First-principles data

Experimentally, MgGeO3 (C2/c) has a volume of 10.88 Å³/atom (293 K, diffraction).
Q: What does DFT (PBEsol) give for clinoenstatite-type MgGeO3?
A: The cell volume per atom is 10.9 Å^3/atom.

Task: estimate the PET-MAD-S 1.6+D3(BJ) (machine-learned potential) result for the hafnium titanium tin sulfide Hf2TiSnS8 (Cm, #8).
Answer: K0 37 GPa

Q: What does DFT (PBEsol) give for a neutral germanium self-interstitial (Ge_i) in titanium germanide Ti5Ge3 (P63/mcm, #193) (32 atoms per supercell)?
A: The max. displacement of host atoms is 0.159 Å.

Task: estimate the DFT (PBEsol) result for the (001) surface of PdSi (Pmmn) (10.0 Å film).
Answer: D(E) averaged from about 0.2 eV below to about 0.2 eV above EF 0.216 states/eV per atom

Task: estimate the DFT (r2SCAN) result for Fe2P-type Pt2Ge (P-62m, #189).
Answer: D(E) averaged from about 0.4 eV below to about 0.4 eV above EF 0.209 states/eV per atom

Q: What does r²SCAN+rVV10 give for a 2D slab of YCBr (C2/m, #12) (layer number N = 1) (remark: doubtful: it includes the strain energy of another functional's geometry)?
A: The ΔHf is -1.41 eV/atom.

When Ge3N4 (P63/m) is measured, a = 8.028, c = 3.077 Å (β). When Ge3N4 (hexagonal) is measured, the density is 5.25 g/cm³ (powder, 298 K).
Task: estimate the DFT (LDA) result for β-Ge3N4 (P63/m, #176).
Answer: a 8.029 Å, lattice constant c 3.073 Å, mass density 5.302 g/cm³, average nearest-neighbor distance 1.831 Å and smallest interatomic separation 1.829 Å

Task: estimate the vdW-DF-C09 result for the (110) surface of Mn2PdNi (P4/mmm) (6.1 Å film).
Answer: net magnetic moment μ 2.21 μB/atom

Task: estimate the DFT (PBE) result for the mercury cadmium sulfide HgCdS2 (Cm, #8).
Answer: a 15.57 Å, b lattice parameter 4.219 Å and lattice constant c 10.02 Å

Task: estimate the r²SCAN+SOC result for Ta3Nb4VC2N6 (Cm, #8) (remark: doubtful: it includes the strain energy of another functional's geometry).
Answer: ΔHf -1.07 eV/atom

Q: What does DFT (PBE) give for the (100) surface plane of Ga3PAsSb (Imm2, #44) (slab thickness = 4.1 Å)?
A: The average nearest-neighbor distance is 2.412 Å, the extent of the slab's atomic coordinates along the surface normal is 4.249 Å and the smallest interatomic separation is 2.302 Å.

In experiments on the (111) surface of Ag (Fm-3m), the work function is 4.48 eV ((111) face).
Q: What does PBE+D3(BJ) give for the (111) surface of Ag (Fm-3m) (7.2 Å film)?
A: The vacuum work function is 4.59 eV.

Task: estimate the DFT (PBEsol) result for a neutral Li-on-Al antisite in LiAl (R-3m) (under +2% of biaxial strain in the (111) plane, 32-atom cell).
Answer: average displacement of first-nearest-neighbor atoms away from the defect site -0.048 Å and max. displacement of host atoms 0.080 Å

Task: estimate the GFN1-xTB (tight binding) result for Sn3Si5 (P-43m).
Answer: longitudinal wave speed cL in a polycrystal 5.142 km s⁻¹, vt (polycrystal) 2.511 km s⁻¹ and ΘD (elastic) 285.0 K

Q: What does DFT (LDA) give for a 2D slab of HfSeTe (P3m1, #156) (3-layer) (remark: doubtful)?
A: The vacuum work function is 5.16 eV.

Task: estimate the PBEsol0 result for a 2D slab of tungsten molybdenum sulfide W2MoS6.
Answer: conduction band minimum below the vacuum level 3.56 eV

Task: estimate the DFT (PBE) result for the (010) surface plane of FeB-type TiSi (Pnma, #62) (slab thickness = 3.6 Å).
Answer: surface energy per unit area 1.94 J/m2

Q: What does DFT (PBEsol) give for the silver scandium sulfide AgScS2 (R3m, #160)?
A: The computed direct band gap is 1.825 eV.

Q: What does DFT (PBEsol) give for RhIrO4 (Cmmm)?
A: The a is 6.310 Å, the b lattice parameter is 6.363 Å and the lattice constant c is 3.122 Å.

Task: estimate the PBE+D3(BJ) result for a 2D slab of Ga3Te2Se (Cm, #8) (layer number N = 1) (remark: doubtful).
Answer: conduction band minimum below the vacuum level 3.47 eV

Task: estimate the SevenNet-0 (machine-learned potential) result for a neutral oxygen-site vacancy (VO) (6-fold site) in potassium niobium oxide KNbO3 (Pm, #6) (pure-element reservoirs, 30-atom supercell).
Answer: defect formation energy 4.09 eV

Q: What does DFT (PBE) give for the potassium lanthanum hafnium oxide KLaHf2O6 (Fm-3m, #225)?
A: The orientationally averaged electronic relative permittivity εr,∞ is 4.868, the long-wavelength index of refraction (isotropic average) is 2.206 and the birefringence (ne − no) is 0.000.

Experimentally, Cs2AgF4 (I4/mmm) has a volume of 21.27 Å³/atom (diffraction).
Task: estimate the PET-MAD-S 1.6 (machine-learned potential) result for Cs2AgF4 (I4/mmm).
Answer: cell volume per atom 20.7 Å^3/atom

Q: What does DFT (PBE) give for a sheet of WMoSe3Te (remark: doubtful)?
A: The ionization potential (IP) is 5.26 eV.